- cobalt platinum fluoride (CoPtF6) [No. 148]: DFT (r2SCAN) total magnetic moment per atom 0.38 Bohr magnetons per atom
- lanthanum cobalt silicide (LaCo4Si) [No. 65]: DFT-PBEsol total magnetic moment per atom 0.49 Bohr magnetons per atom
- vanadium mercury oxide (V4HgO10) [No. 38], constrained to the V4ZnO10 lattice: hybrid DFT (HSE06) total magnetic moment per atom 0.13 Bohr magnetons per atom
- cesium rhenium fluoride (CsReF6) [No. 148]: DFT-PBEsol total magnetic moment per atom 0.25 Bohr magnetons per atom
- VPt3 [Pm-3m], at 6 GPa: DFT (r2SCAN) total magnetic moment per atom 0.33 Bohr magnetons per atom [lab value: VPt3 (Pm-3m) at ambient pressure: saturation moment per atom = 0.025 μB (4.2 K, high-field magnetization to 150 kOe)]
- cobalt rhodium chloride (CoRhCl6) [No. 148]: r2SCAN+SOC total magnetic moment per atom 0.49 Bohr magnetons per atom
- Fe-Co-Ga compound FeCo2Ga3 [No. 123], under biaxial strain of +3% in the (001) plane: DFT-PBEsol total magnetic moment per atom 0.02 Bohr magnetons per atom
- trirutile Ta2VO6, +2% biaxial strain in (100), no Poisson relaxation: hybrid DFT (HSE06) (remark: not the ground state) total magnetic moment per atom 0.33 Bohr magnetons per atom
- Fe-Pt compound Fe5Pt3 [No. 12]: MS-B86bl total magnetic moment per atom 1.95 Bohr magnetons per atom
- Cs2MoI3Br3 [P-3m1], +2% biaxial strain in the (0001) plane: r2SCAN+rVV10 total magnetic moment per atom 0.22 Bohr magnetons per atom
- lanthanum cobaltite [No. 74]: PBEsol+SOC total magnetic moment per atom 0.21 Bohr magnetons per atom [lab value: LaCoO3 (phase not stated): saturation moment per atom = 0.12 μB (10 K, tensile-strained epitaxial film on LSAT(110), magnetization curve)]
- Fe3Pt2Ni3 [P-4m2]: DFT-PBEsol total magnetic moment per atom 1.39 Bohr magnetons per atom
- Mn-W-Cr compound MnWCr4 [No. 51]: TM total magnetic moment per atom 0.50 Bohr magnetons per atom
- Mn-Ga-Al compound MnGaAl3 [No. 74], under biaxial strain of -0.75% in the (001) plane: DFT-PBEsol total magnetic moment per atom 0.11 Bohr magnetons per atom
- Co-Au-Sn compound Co9AuSn2 [No. 164]: HSE12s total magnetic moment per atom 1.41 Bohr magnetons per atom
- L12 FePd3, -2.4% [110] uniaxial strain: HISS (remark: doubtful: the cells may be in different spin or electronic states, so their differences needn't come from the stated change) total magnetic moment per atom 1.07 Bohr magnetons per atom [lab value: unstrained FePd3 (Pm-3m): saturation moment per atom = 1.147 μB (experimental moment per unit cell)]
- Fe-Co-Ni compound FeCo2Ni2 [No. 160], under biaxial strain of +1.5% in the (0001) plane: DFT-PBEsol total magnetic moment per atom 1.41 Bohr magnetons per atom
- Hf-Zr-Co compound Hf2ZrCo3 [No. 123]: DFT (LDA) (remark: doubtful) total magnetic moment per atom 0.00 Bohr magnetons per atom
- CrCo3 [I4/mmm], +1% biaxial strain in the (001) plane: mBEEF (remark: doubtful) total magnetic moment per atom 0.53 Bohr magnetons per atom
- BaIrF6 [R-3m]: hybrid DFT (HSE06) total magnetic moment per atom 0.12 Bohr magnetons per atom
- alpha-manganese sulfate, +1.5% shear, axes [010] and [100]: LDA+U total magnetic moment per atom 0.83 Bohr magnetons per atom
- Mn-Zn-Al compound Mn2Zn3Al3 [No. 47]: MS-B86bl total magnetic moment per atom 0.68 Bohr magnetons per atom
- PtCo3Ga4 [R3], spins ferromagnetic: SOGGA total magnetic moment per atom 0.25 Bohr magnetons per atom
- U2CoS5 [C2/c]: MS-PBEl total magnetic moment per atom 0.62 Bohr magnetons per atom
- Cu2NCl [No. 187]: DFT (r2SCAN) total magnetic moment per atom 0.27 Bohr magnetons per atom
- Co-Pt compound Co2Pt [No. 63], uniaxial [100] strain of -3.6%, laterally clamped: r2SCAN+rVV10 total magnetic moment per atom 1.38 Bohr magnetons per atom
- Sc-Ru-Fe-Co compound Sc6Ru4FeCo [No. 123], +2% [100] uniaxial strain: hybrid DFT (HSE06) total magnetic moment per atom 0.27 Bohr magnetons per atom
- Cr-Pt-Zn compound CrPt12Zn3 [No. 123], under biaxial strain of -0.5% in the (001) plane: DFT (r2SCAN) total magnetic moment per atom 0.17 Bohr magnetons per atom
- NpCuAsO [No. 129]: rMS-RPBEl total magnetic moment per atom 0.77 Bohr magnetons per atom
- barium iron lead oxide (Ba2FePbO6) [No. 225], pressurized to 3 GPa: TM (remark: not the ground state) total magnetic moment per atom 0.35 Bohr magnetons per atom
- Rb2CoF4 [I4/mmm], +1% uniaxial strain along [110]: DFT-PBEsol total magnetic moment per atom 0.43 Bohr magnetons per atom
- YFe3Ni2 [P6/mmm]: DFT-PBEsol total magnetic moment per atom 1.20 Bohr magnetons per atom